| Crystal | Symmetry | Case | experiment | Method | E_form [eV per atom] |
|---|---|---|---|---|---|
| triclinic Hg3Na4F13 | P-1, no. 2 | - | - | r2SCAN | -1.95 |
| rhombohedral AlLiRb2F6 | R3, no. 146 | - | - | r2SCAN | -3.35 |
| Sc3Ni2PdAl3 | P-62m | - | - | r2SCAN | -0.69 |
| orthorhombic AsSeS | Fdd2, no. 43 | - | - | r2SCAN | -0.08 |
| Cs2MgBe2Se4 | P42/mcm | - | - | r2SCAN+rVV10 | -1.16 |
| tetragonal Sc2Sr3O5I2 | I4/mmm, no. 139 | - | - | r2SCAN+rVV10 | -3.18 |
| monoclinic Cr2Na2SiO6 | C2, no. 5 | - | - | PBE | -2.13 |
| hexagonal GaPdU | P-62m, no. 189 | - | - | PBE | -0.38 |
| orthorhombic In4Pt2La5 | Pbam, no. 55 | - | - | r2SCAN | -0.92 |
| TlRaLaCuO5 | P21 | - | - | r2SCAN | -2.03 |
| tetragonal YLiCl4 | I41/a, no. 88 | - | - | r2SCANh | -2.46 |
| orthorhombic Co5LuP3 | Pnma, no. 62 | - | - | r2SCAN | -0.78 |
| KLiSc2Te4 | R-3m | - | - | r2SCAN+rVV10 | -1.43 |
| tetragonal AlLaSi | I-4m2, no. 119 | - | - | r2SCAN | -0.71 |
| MnPtO2 | C2/m | - | - | r2SCAN | -1.40 |
| trigonal Ag2TlCsTe2 | P-3m1, no. 164 | - | - | r2SCAN+rVV10 | -0.50 |
| triclinic YNaF4 | P1, no. 1 | - | YNaF4 (alloy, P-6): formation enthalpy -2311 kJ/mol, or -3.992 eV/atom (298 K, oxide melt solution calorimetry) | PBE | -3.68 |
| rhombohedral CrSc3O6 | R-3, no. 148 | - | - | r2SCAN | -3.51 |
| orthorhombic Ca3B2N4 | Immm, no. 71 | NM calculation | Ca3B2N4 (phase not stated): formation enthalpy -1062.1 kJ/mol (298 K, oxide melt solution calorimetry) | r2SCAN | -1.27 |
| trigonal SrGeTeO6 | P312, no. 149 | - | - | HSE06 | -1.84 |
| YbAs | Fm-3m | - | formation enthalpy -61.8 kcal/mol, or -1.34 eV/atom (NaCl structure) | r2SCAN | -1.40 |
| tetragonal InPd6Y | P4/mmm, no. 123 | - | - | PBE | -0.61 |
| orthorhombic ZrBiRbS4 | Pmc21, no. 26 | - | - | r2SCAN+rVV10 | -1.33 |
| tetragonal RuTa2 | P42/mnm, no. 136 | - | - | PBEsol | -0.27 |
| orthorhombic AlLuSe3 | Pnma, no. 62 | - | - | r2SCAN+rVV10 | -1.54 |
| cubic VInF3 | Pm-3m, no. 221 | - | - | r2SCAN+U | -2.50 |
| monoclinic Be4SrO5 | C2/c, no. 15 | - | - | r2SCANh | -2.98 |
| GeO2 | Cmcm | - | GeO2 (phase not stated): formation enthalpy -580 kJ/mol (298 K) | HSE06 | -1.55 |
| trigonal AlBe2Sr2LiO6 | P-3m1, no. 164 | - | - | r2SCAN | -2.84 |
| CrVO4-type FePO4 | - | - | FePO4 (phase not stated): formation enthalpy -299.6 kcal/mol (298 K) | r2SCAN | -2.10 |
| orthorhombic CrMnBeO4 | Pnma, no. 62 | - | - | r2SCAN | -2.42 |
| tetragonal Ni2Mn2GeSe | P-4m2, no. 115 | - | - | r2SCAN | -0.31 |